Computed values

Li2Mg3CdSc2Te8 (C2) | PET-OMat-S (machine-learned potential) | polycrystalline transverse sound velocity 1.165 km s⁻¹ | elastic Debye temperature θ_D 120.6 K
Y2Au2Pb (P42/mnm), (100) face, 15.9 Å slab | HSEsol | theoretical band gap 0.00 eV
CuAu2Te4 (C2/m) | r2SCAN meta-GGA | DOS near E_F (about ±0.2 eV) 0.443 states/eV per atom
Mg3Zn3Se5O (R32) | PBEsol+D3 (remark: doubtful: the cell and its end members may not have kept one structure) | energy relative to the composition-weighted average of MgZnO2 and MgZnSe2 in their P-6m2 forms 128.9 meV/atom
LiH2AsOF6 (Imma), neutral hydrogen monovacancy, supercell size: 44 atoms | AM05 (remark: doubtful: differences from other cells or methods may come from unequal k-meshes, smearings or other settings) | highest spin moment of any atom 0.891 μB
SrLaAgSTe2 (Cmcm), (010) face, 21.6 Å slab | r²SCAN+D3(BJ)-ATM | theoretical minimum direct energy gap 1.489 eV
TiPd2 (I4/mmm) | optB88-vdW | theoretical band gap 0.00 eV
Hf2RuZn (P4/mmm), (110) face, 6.8 Å slab | r²SCAN+SOC | surface energy σ 1.98 J/m²
YRhPdZn (F-43m), (110) face, 4.5 Å slab | optB86b-vdW | electron work function 3.56 eV
Li4IrO4 (I4/m), (101) face, 9.8 Å slab | r²SCAN+D3(BJ)-ATM (remark: not the ground state) | highest spin moment of any atom 1.461 μB
LaPtGa2Al (Imm2), (100) face, 8.5 Å slab | DFT (PBEsol) | electron work function 3.94 eV
Cd4Zn4Se7Te (P3m1), neutral Se vacancy (site 6 of 7), 48-atom cell, from the pure elements | HSE06 hybrid DFT (remark: doubtful: it includes the strain energy of another functional's geometry) | formation enthalpy 3.67 eV
NbPdSi (Pnma), (010) face, 7.5 Å slab | PET-OMAD-S (machine-learned potential) | surface energy σ 2.46 J/m²
PbAlO3 (Pm-3m) | DFT (PBEsol) | average volume per atom 10.7 Å^3/atom
LaAlGeO5 (C2/c), N substituting for O (3-fold site), 1 in 20 | DFT (PBEsol) | total magnetization of the cell 1 μB | highest spin moment of any atom 0.626 μB
pseudo-hollandite TlCr5S8 | HSEsol (remark: not the ground state) | theoretical largest gap near E_F 1.538 eV | theoretical gap between the highest occupied and lowest unoccupied levels 1.538 eV | highest spin moment of any atom 2.981 μB
ZrUS2Se2 (Pmn21) | MACE-MPA-0 (machine-learned potential) | polycrystalline transverse sound velocity 2.340 km s⁻¹ | elastic Debye temperature θ_D 286.5 K
EuNiGe3 (I4mm), (100) face, 4.3 Å slab | r2SCAN meta-GGA | total magnetic moment per atom 1.41 μB/atom
Ga2AlNP2 (Cm), Zn substituting for Ga (site 1 of 4), 1 in 12 | HSE06 hybrid DFT | theoretical largest gap near E_F 0.673 eV | theoretical gap between the highest occupied and lowest unoccupied levels 0.000 eV
KAsS3 (P21) | HSE06 hybrid DFT | theoretical largest gap near E_F 2.734 eV | theoretical gap between the highest occupied and lowest unoccupied levels 2.734 eV
hcp Sn (P63/mmc), (0001) face, 5.3 Å slab | HSE06 hybrid DFT | electron work function 4.21 eV [measured: Sn (I41/amd): work function 4.38 eV (clean surface in vacuum)]
Fe2Pt2PdNi (Cm), (010) face, 3.8 Å slab | DFT (PBEsol) | total magnetic moment per atom 1.40 μB/atom
TiHfCN (P4mm), vanadium-for-titanium substitution (next to 5 C and 1 N), 1 in every 12 substituted | r2SCAN meta-GGA | unit cell dimension a 3.135 angstrom | c-axis lattice parameter 13.41 angstrom | average distance from the impurity site to the 6 nearest atoms 2.221 angstrom | ΔV/V (per-atom volumes) -0.371 %
Sn2TiO4 (P42/mbc), scandium-for-tin substitution, 1 in every 8 substituted | DFT-LDA | theoretical largest gap near E_F 0.857 eV | theoretical gap between the highest occupied and lowest unoccupied levels 0.000 eV [measured: undoped Sn2TiO4 (P42/mbc): band gap 1.5 eV (powder, surface photovoltage spectroscopy)]
V3Pd2 (I4/mmm), neutral Pd vacancy, 25-atom cell | r2SCAN meta-GGA | DOS near E_F (about ±0.4 eV) 0.898 states/eV per atom
MgHg2Zn3Te6 (P3m1), indium-for-mercury substitution (site 2 of 2), 1 in every 8 substituted | r²SCAN+D3(BJ)-ATM (remark: doubtful) | energy of substitution 0.24 eV
Pd4Au3 (Immm), (010) face, 9.9 Å slab | optB88-vdW (remark: doubtful: it includes the strain energy of another functional's geometry) | surface energy σ 1.61 J/m²
HfPtSi (P21/m), neutral platinum monovacancy (next to 6 Hf, 2 Pt and 4 Si), supercell size: 36 atoms | DFT (PBEsol) | DOS near E_F (about ±0.4 eV) 0.322 states/eV per atom
Sr2Pt8Sb5P7 (P1) | r2SCAN meta-GGA (remark: doubtful: the gap is so narrow that the bands may be inverted) | hole effective mass m_h* harmonically averaged over directions 0.347 m_0
Cu2Al3 (P-3m1), germanium-for-copper substitution, 1 in every 12 substituted | r²SCAN+SOC (remark: doubtful) | energy of substitution 2.02 eV
Mn5Si (P-62m), neutral manganese monovacancy (next to 10 Mn and 2 Si), supercell size: 36 atoms | DFT (PBEsol) | DOS near E_F (about ±0.4 eV) 1.148 states/eV per atom
Ti3Ru2 (P4/mmm), (110) face, 4.3 Å slab | HSE06 hybrid DFT | DOS near E_F (about ±0.2 eV) 0.512 states/eV per atom